{"formula": "tetragonal In", "sg": "I4/mmm, No. 139", "case": "uniaxially strained by -0.8% along [110]", "xc": "PBEsol", "DOS within ~0.2 eV of E_F [states/eV per atom]": 0.422, "average Fermi velocity [10⁵ m/s]": 15.82, "unscreened plasma energy averaged over polarisation directions [eV]": 10.54, "product of resistivity and electron mean free path, averaged over directions [10⁻¹⁶ Ω m²]": 7.322, "strain energy per atom [meV/atom]": 0.268, "applied uniaxial stress (σ > 0 for tension) [GPa]": -0.437, "experimental value": "unstrained In (I4/mmm): plasma energy = 10.9 eV (unrestricted Drude plus two-Lorentz fit)"}
{"formula": "trigonal Li₃Te₂", "sg": "P-3m1, No. 164", "xc": "HISS", "DOS within ~0.2 eV of E_F [states/eV per atom]": 0.482}
{"formula": "tetragonal ordered Ba₀.₅Ca₀.₅Mg", "sg": "P4/mmm, No. 123", "case": "same cell size and shape as BaSrMg₂", "xc": "PBEsol", "DOS within ~0.2 eV of E_F [states/eV per atom]": 0.963, "average Fermi velocity [10⁵ m/s]": 3.647}
{"formula": "ScHfIrRh", "sg": "F-43m", "xc": "BLYP+SOC", "DOS within ~0.2 eV of E_F [states/eV per atom]": 0.678, "average Fermi velocity [10⁵ m/s]": 4.689}